{"formula": "CsBeF3", "sg": "Pnma, orthorhombic", "xc": "r²SCAN", "volume [Å³/atom]": 18.3, "expt.": "volume = 18.54 Å³/atom (diffraction)"}
{"formula": "NiFeAlO4", "sg": "Imma, orthorhombic", "xc": "r2SCAN+U", "volume [Å³/atom]": 9.9}
{"formula": "ThNi2Sn2", "sg": "P4/nmm, tetragonal", "xc": "r²SCAN", "volume [Å³/atom]": 19.7}
{"formula": "LaCu3Mn4O12", "sg": "Im-3, cubic", "xc": "GGA-PBE", "volume [Å³/atom]": 9.9}
{"formula": "Li15Sb2As3", "sg": "C2/m, monoclinic", "xc": "r2SCANh", "volume [Å³/atom]": 15.6}
{"formula": "ErNiGa", "sg": "Pnma", "xc": "GGA-PBE", "volume [Å³/atom]": 17.7}
{"formula": "Ti2O3", "sg": "C2/m, monoclinic", "xc": "GGA-PBEsol", "volume [Å³/atom]": 10.3, "expt.": "Ti2O3 (R-3c): volume = 10.53 Å³/atom (diffraction)"}
{"formula": "Cs2PtO2", "sg": "Immm, orthorhombic", "xc": "r2SCAN+rVV10", "volume [Å³/atom]": 20.0}
{"formula": "Ag2MnPdF6", "sg": "P2_1/c, monoclinic", "xc": "r2SCAN+U", "volume [Å³/atom]": 13.7}
{"formula": "AgAlTeSe", "sg": "I2_12_12_1, orthorhombic", "xc": "HSEsol", "volume [Å³/atom]": 26.8}
{"formula": "Mn4O5(OH)3", "sg": "Pm, monoclinic", "xc": "r2SCAN+U", "volume [Å³/atom]": 9.3}
{"formula": "MgPdCd", "sg": "P-3m1, trigonal", "xc": "r²SCAN", "volume [Å³/atom]": 17.4}
{"formula": "hexagonal GeSb2Te4", "sg": "R-3m", "xc": "optB86b-vdW", "volume [Å³/atom]": 31.0}
{"formula": "Pa6Rh16Si7", "sg": "Fm-3m, cubic", "xc": "r²SCAN", "volume [Å³/atom]": 16.0}
{"formula": "CeMoB4", "sg": "Cmmm, orthorhombic", "xc": "r²SCAN", "volume [Å³/atom]": 10.9}
{"formula": "ScMg5Pt6Sn3", "sg": "P31m, trigonal", "xc": "GGA-PBE", "volume [Å³/atom]": 19.5}
{"formula": "Zn2GeSe4", "sg": "I-42m", "xc": "HSE", "volume [Å³/atom]": 24.9}
{"formula": "Nb4ReRu3", "sg": "Im-3m, cubic", "xc": "GGA-PBE", "volume [Å³/atom]": 16.1}
{"formula": "KZnAs", "sg": "P6_3/mmc, hexagonal", "xc": "r²SCAN", "volume [Å³/atom]": 26.2, "expt.": "volume = 26.43 Å³/atom (diffraction)"}
{"formula": "CoVMoO7", "sg": "P-1, triclinic", "xc": "r2SCAN+U", "volume [Å³/atom]": 13.1}
{"formula": "Cs2AgSb", "sg": "Cmcm, orthorhombic", "case": "no spin", "xc": "r²SCAN", "volume [Å³/atom]": 42.5}
{"formula": "ErS2", "sg": "P21/c", "xc": "GGA-PBEsol", "volume [Å³/atom]": 18.8}
{"formula": "Na2Be2O3", "sg": "I2_13, cubic", "xc": "r²SCAN", "volume [Å³/atom]": 12.1}
{"formula": "BiCuSBr2", "sg": "Cmcm", "case": "no spin", "xc": "r2SCAN+rVV10", "volume [Å³/atom]": 23.4}
{"formula": "Fe2Ni2N", "sg": "P4/mmm", "xc": "r²SCAN", "volume [Å³/atom]": 10.5}
{"formula": "KFeO2", "sg": "Ima2", "xc": "BEEF-vdW", "volume [Å³/atom]": 16.6, "expt.": "KFeO2 (Pbca): volume = 15.55 Å³/atom (diffraction)"}
{"formula": "ReOs6", "sg": "Pnma, orthorhombic", "xc": "r²SCAN", "volume [Å³/atom]": 14.1}
{"formula": "RbTl2SbF6", "sg": "P1, triclinic", "xc": "r2SCAN+rVV10", "volume [Å³/atom]": 19.4}
{"formula": "LaRu3Si2", "sg": "P6/mmm", "xc": "r²SCAN", "volume [Å³/atom]": 16.7, "expt.": "LaRu3Si2 (P63/m): volume = 16.55 Å³/atom (diffraction)"}
{"formula": "RhO(OH)", "sg": "Pmn2_1, orthorhombic", "xc": "r²SCAN", "volume [Å³/atom]": 8.2}
{"formula": "double perovskite Gd2ZnTiO6", "xc": "r²SCAN", "volume [Å³/atom]": 11.6}
{"formula": "Ti5VGa2", "sg": "Fmmm, orthorhombic", "xc": "GGA-PBEsol", "volume [Å³/atom]": 15.2}